## YRu$_{2}$Si$_{2}$ (I4/mmm)
GGA-PBEsol results
density of electronic states g(E) within roughly 0.2 eV on either side of the Fermi level: 0.510 states/eV per atom

## beta-PdH, (001) in-plane biaxial strain of +0.8%
WC results
average volume per atom: 8.5 A^3/atom
lab value: unstrained PdH (Fm-3m): volume 8.12 Å³/atom (diffraction)

## KMgScN$_{2}$ (P$\bar{4}$m2), uniaxial strain ε = +2.4% along [001]
r²SCAN results
remark: without LO-TO splitting
highest phonon wavenumber at q = 0 (without LO–TO splitting): 503 1/cm

## AlTaO$_{4}$ (C2/m), uniaxial strain ε = -2.25% along [010]
PET-MAD-S 1.6 (machine-learned potential) results
total energy per atom referenced to zero strain: 5.691 meV/atom
tension-positive uniaxial stress: -6.936 GPa

## HfZr$_{2}$TiN$_{4}$ (Pmm2), (001) in-plane biaxial strain of -1.5%
r²SCAN results
largest Ti–ligand distance in the first coordination shell: 2.218 angstrom
strain perpendicular to the (001) plane: 1.051 %

## TaN (P6$_{3}$/mmc), using the MoN cell parameters
r²SCAN results
density of electronic states g(E) within roughly 0.2 eV on either side of the Fermi level: 0.231 states/eV per atom
Fermi-surface average of v$_{F}$: 5.652 10⁵ m/s

## PbZrO$_{2}$Se (P4/mmm)
GGA-PBEsol results
enthalpy of formation: -1.88 eV per atom

## PtPI, 2D form, +2% equibiaxial in-plane strain
GGA-PBEsol results
average nearest-neighbor distance: 2.548 angstrom
thickness between the outermost atoms: 2.949 angstrom
minimum first-shell distance around I: 2.788 angstrom
largest I–ligand distance in the first coordination shell: 2.788 angstrom

## CoAg (Cmmm)
GGA-PBEsol results
average volume per atom: 14.0 A^3/atom

## cubic K$_{2}$Sn$_{2}$O$_{3}$, (111) in-plane biaxial strain of -0.8%
PET-MAD-S 1.6 (machine-learned potential) results
total energy per atom referenced to zero strain: 0.481 meV/atom
mean in-plane normal stress in the tension-positive convention: -0.485 GPa

## LiPdGa2 (Pm-3m)
SevenNet-l3i5 (machine-learned potential) results
maximum zone-centre vibrational frequency of the computational cell: 352.1 1/cm
ΔE vs. Fm$\bar{3}$m order: 37.35 meV/atom

## MoIr (R$\bar{3}$m), (0001) in-plane biaxial strain of +1.5%
GGA-PBEsol results
average volume per atom: 14.9 A^3/atom
lab value: unstrained MoIr (Pmma): volume 14.64 Å³/atom (diffraction)

## HfZr3N4 (Cmmm), +2.25% shear strain between [100] and [001]
PET-OMat-S (machine-learned potential) results
total energy per atom referenced to zero strain: 3.604 meV/atom
σ$_{shear}$: 4.263 GPa

## AgPbSi (P6$_{3}$/mmc)
r²SCAN results
remark: doubtful
density of electronic states g(E) within roughly 0.2 eV on either side of the Fermi level: 0.358 states/eV per atom

## PtNi$_{3}$GeSi$_{3}$ (Pm)
MACE-MPA-0 (machine-learned potential) results
average volume per atom: 13.3 A^3/atom

## B2 PtAl (Pm-3m)
r²SCAN results
density of electronic states g(E) within roughly 0.2 eV on either side of the Fermi level: 0.306 states/eV per atom
Fermi-surface average of v$_{F}$: 10.83 10⁵ m/s

## Nb$_{3}$Mo$_{3}$PtAl (R3), uniaxial strain ε = -1% along [0001]
GGA-PBE results
average volume per atom: 16.4 A^3/atom

## Pb$_{2}$ZrNbO$_{6}$ (I4mm)
SCAN results
density of electronic states g(E) within roughly 0.2 eV on either side of the Fermi level: 0.404 states/eV per atom

## Sn$_{4}$S$_{2}$SeTe (Pm), under biaxial strain of -1.5% in the (001) plane, other dimensions fixed
HSE06@PBE results
computed minimum vertical band gap: 1.080 eV

## GeSb$_{2}$Te$_{4}$ (R$\bar{3}$m), (0001) in-plane biaxial strain of -1%
GGA-PBEsol results
remark: doubtful
density of electronic states g(E) within roughly 0.2 eV on either side of the Fermi level: 0.333 states/eV per atom

## Cd$_{2}$ZnSTe$_{2}$ (P3m1)
LDA results
computed band gap: 0.00 eV

## Sr$_{2}$TiMnO$_{6}$ (P4/mmm), uniaxial strain ε = +2% along [100]
HSE03 results
remark: not the ground state
net magnetic moment μ: 0.30 μB/atom

## Bi (Pmma), initial space group: Pmma
PET-MAD-S 1.6 (machine-learned potential) results
remark: doubtful
average volume per atom: 34.5 A^3/atom
lab value: Bi (R-3m): volume 34.99 Å³/atom (4 K, diffraction)

## LaLi (Pm$\bar{3}$m)
LDA results
enthalpy of formation: 0.18 eV per atom